* ZnMgCu2Na2Te4 (Pm): DD-r2SCANH with spin-orbit coupling theoretical VBM–CBM gap 1.64 eV
* CoMg3 (P63cm): r2SCAN theoretical VBM–CBM gap 0.00 eV
* defect chalcopyrite Ga2MgSe4: HSE06 theoretical VBM–CBM gap 2.91 eV [expt.: band gap 2.96 eV (defect chalcopyrite-like, tetragonal, powder, 300 K, UV-Vis-NIR diffuse reflectance)]
* Zr5Y2O13 (P1): HSE06 theoretical VBM–CBM gap 5.67 eV
* RbSc2B2O2 (P-3m1): r2SCAN theoretical VBM–CBM gap 0.00 eV
* Ag2BiBrClF3 (P-1): an optimally tuned hybrid with spin-orbit coupling theoretical VBM–CBM gap 4.80 eV
* Re3InN6 (P6322): r2SCANh theoretical VBM–CBM gap 1.13 eV
* VNb2Ba3O9 (P-3m1): HSE06 theoretical VBM–CBM gap 1.23 eV
* Bi2O3 (Pbcn): HSE06 theoretical VBM–CBM gap 2.97 eV [expt.: Bi2O3 (α, monoclinic, P21/c): band gap 2.85 eV]
* Ti15PdK16S40 (P1): r2SCANh theoretical VBM–CBM gap 2.02 eV
* BiZrTh (C2/m): r2SCAN+rVV10 theoretical VBM–CBM gap 0.00 eV
* MoZnO4 (P2/c): r2SCAN+rVV10 theoretical VBM–CBM gap 2.49 eV [expt.: band gap 3.22 eV (wolframite)]